With PET-MAD-S 1.6 (machine-learned potential), we obtain for NiPtCu8 in P4/m (+0.8% biaxial strain in the (001) plane) a min. optical phonon freq. at Γ (imag. as negative) of 107.0 cm^-1.

Calculations on rutile GeO2 (under uniaxial strain of -2% in the [110] direction) with DFT-PBEsol yield a min. optical phonon freq. at Γ (imag. as negative) of 147.4 cm^-1, a relative permittivity εr (electronic contribution, averaged over directions) of 4.368 and a directionally averaged long-wavelength refractive index of 2.090. Experiment gives unstrained GeO2 (P42/mnm) an electronic permittivity of 4.4 (along c). Experiment gives unstrained GeO2 (crystalline, 6-coordinated Ge, P42/mnm) a refractive index of 2.016 (at 589 nm, mean over crystal directions if anisotropic).

Calculations on PtNi in R-3m, rhombohedral (biaxially strained by +0.5% in the (11-20) plane) with MEAM (force field) yield a min. optical phonon freq. at Γ (imag. as negative) of 134.9 cm^-1.

With MACE-MPA-0 (machine-learned potential), we obtain for Nb2Ni3Co in R-3m, rhombohedral a min. optical phonon freq. at Γ (imag. as negative) of 24.95 cm^-1.

Calculations on ZrV3P2 in I4mm, tetragonal with DFT-r2SCAN yield a min. optical phonon freq. at Γ (imag. as negative) of 132.7 cm^-1.

Calculations on Ca4Pd4ZnAg in C2/m, monoclinic with DFT-PBEsol yield a min. optical phonon freq. at Γ (imag. as negative) of 58.11 cm^-1.

With SevenNet-l3i5+D3(BJ) (machine-learned potential), we obtain for Na2TaBiO6 in R3, rhombohedral a min. optical phonon freq. at Γ (imag. as negative) of 31.71 cm^-1.

With MACE-MPA-0 (machine-learned potential), we obtain for Mo6RhCu in Pm-3, cubic a min. optical phonon freq. at Γ (imag. as negative) of 76.40 cm^-1.

With DFT-r2SCAN, we obtain for In3AlPAs3 in Pmm2, orthorhombic (1 GPa) a min. optical phonon freq. at Γ (imag. as negative) of 47.99 cm^-1.

With DFT-PBEsol, we obtain for AuPd in I41/amd, tetragonal (in the unit cell of AuCu) a min. optical phonon freq. at Γ (imag. as negative) of 132.9 cm^-1.

With PET-OMAD-S (machine-learned potential), we obtain for BeCdSn2Bi4 in I-4 a min. optical phonon freq. at Γ (imag. as negative) of 28.99 cm^-1.

With WC, we obtain for K2SeCl4 in I4/mmm a min. optical phonon freq. at Γ (imag. as negative) of 50.06 cm^-1.

Calculations on NiC2N2SeS in Cm (+3% uniaxial strain along [010], other dimensions held) with r2SCAN+rVV10 yield a min. optical phonon freq. at Γ (imag. as negative) of 109.6 cm^-1.

Calculations on Na2AcLuSe4 in P2/m, monoclinic with DFT-HSE06 yield a min. optical phonon freq. at Γ (imag. as negative) of 48.53 cm^-1.

Calculations on Ga2Al3N5 in I4/mmm, tetragonal (8 GPa) with DFT-PBEsol yield a min. optical phonon freq. at Γ (imag. as negative) of 148.0 cm^-1, a directionally averaged lattice thermal conductivity κL at 300 K of 31.85 W/mK, a 300 K lattice thermal conductivity (LTC) transverse to the c axis of 35.03 W/mK and an isotropic average of the lattice thermal conductivity tensor at 300 K in the absence of isotopic disorder of 32.09 W/mK.

With DFT-HSE06, we obtain for antiperovskite La3InO (+2.25% strain along [110], no Poisson relaxation) a min. optical phonon freq. at Γ (imag. as negative) of 78.63 cm^-1.

With r2SCAN+rVV10, we obtain for Sn3GeS6Se2 in P3m1 a min. optical phonon freq. at Γ (imag. as negative) of 16.98 cm^-1.

Calculations on LaCoNiP2 in I-4m2, tetragonal with DFT-r2SCAN yield a min. optical phonon freq. at Γ (imag. as negative) of 114.8 cm^-1.

Calculations on Cu3Ir4Ge2 in P-3m1, trigonal with DFT-r2SCAN yield a min. optical phonon freq. at Γ (imag. as negative) of 80.65 cm^-1.

Calculations on Al3PSb2 in P3m1, trigonal with DFT-PBEsol yield a min. optical phonon freq. at Γ (imag. as negative) of 33.14 cm^-1.

Calculations on Mg2PtAl in P63/mmc, hexagonal with DFT-PBEsol yield a min. optical phonon freq. at Γ (imag. as negative) of 72.92 cm^-1.

Calculations on GaGeP in P3m1 with PET-MAD-S 1.6 (machine-learned potential) yield a min. optical phonon freq. at Γ (imag. as negative) of 62.33 cm^-1.

With PET-OMAD-S (machine-learned potential), we obtain for CuAl in Pmmm, orthorhombic (in the unit cell of PtAl) (remark: doubtful: this method may have relaxed the cell to another structure than the given one) a min. optical phonon freq. at Γ (imag. as negative) of 189.6 cm^-1.

With DFT-PBEsol, we obtain for FeNbO4 in Pnc2, orthorhombic (in the unit cell of ScNbO4) a min. optical phonon freq. at Γ (imag. as negative) of 78.33 cm^-1.

Calculations on Al3NP2 in P3m1 (at 5 GPa) with DFT-PBEsol yield a min. optical phonon freq. at Γ (imag. as negative) of 77.17 cm^-1.

With DFT-PBEsol, we obtain for W2IrNi in Pmm2 a min. optical phonon freq. at Γ (imag. as negative) of 94.50 cm^-1.

With AM05, we obtain for CsLiSO4 in F-43m (on the lattice of CsLiSeO4) a min. optical phonon freq. at Γ (imag. as negative) of 46.14 cm^-1, a relative permittivity εr (electronic contribution, averaged over directions) of 2.177, a directionally averaged long-wavelength refractive index of 1.475 and a Δn (ne − no) of 0.000.

With vdW-DF-cx, we obtain for MgAuZn2 in P4/mmm a min. optical phonon freq. at Γ (imag. as negative) of 109.4 cm^-1.

With PET-MAD-S 1.6 (machine-learned potential), we obtain for β-MoB2 in R-3m, rhombohedral (5 GPa) a min. optical phonon freq. at Γ (imag. as negative) of 187.6 cm^-1.

With PET-OMat-S (machine-learned potential), we obtain for FeCdSn2SbAs3 in Cm, monoclinic (remark: not the ground state) a min. optical phonon freq. at Γ (imag. as negative) of 44.91 cm^-1.

With DFT-r2SCAN, we obtain for ZrRh2Li in P4/mmm, tetragonal (shear strain of +2.4% between the [110] and [001] directions) a min. optical phonon freq. at Γ (imag. as negative) of 120.0 cm^-1.

With DFT-r2SCAN, we obtain for D019 Fe3Sn (under uniaxial strain of -1% in the [1-100] direction) a min. optical phonon freq. at Γ (imag. as negative) of 102.7 cm^-1.